akimotoite (magnesium metasilicate), (10-11) surface, 7.8 Å film
functional: DFT (PBE)
calculated minimum direct energy gap: 3.341 eV
expt.: bulk MgSiO3 (enstatite, Pbca): band gap 8.8 eV (300 K, normal-incidence specular reflectance)

WMoSe₄ (tungsten molybdenum selenide) in #59
functional: hybrid DFT (HSE06)
calculated minimum direct energy gap: 1.571 eV
expt.: WMoSe4 (alloy, P63/mmc): smallest direct gap 1.56 eV (optical absorption at room temperature)

Ga5PAs4 in R3m
functional: r2SCAN+D3(BJ)-ATM
calculated minimum direct energy gap: 0.842 eV
expt.: GaP0.2As0.8 (alloy, F-43m): band gap 1.65 eV (300 K, direct, electroreflectance)

SnSi2 in P3m1
functional: hybrid DFT (HSE06)
calculated minimum direct energy gap: 0.594 eV

SnSSe in #6
functional: r2SCAN+D3(BJ)
calculated minimum direct energy gap: 1.247 eV

cesium zirconium iodide in #225
functional: HSE06@PBE
calculated minimum direct energy gap: 2.919 eV

Al5PAs4 in I-4, (100) surface, 17.8 Å film
functional: DFT-LDA
calculated minimum direct energy gap: 0.677 eV

K2NaCl3 in P-3m1, (11-20) surface, 6.5 Å film
functional: HSE06@PBE
calculated minimum direct energy gap: 5.366 eV

Mg₃ZnO₄ (magnesium zinc oxide) in #166
functional: hybrid DFT (HSE06)
calculated minimum direct energy gap: 5.178 eV

HfZrS₄ (hafnium zirconium sulfide) in #14
functional: HSE06@PBE
calculated minimum direct energy gap: 1.335 eV

LiNO2 in Imm2, (100) surface, 9.9 Å film
functional: HSE06@PBE
calculated minimum direct energy gap: 4.667 eV

rock-salt potassium hydride
functional: optB88-vdW
calculated minimum direct energy gap: 3.484 eV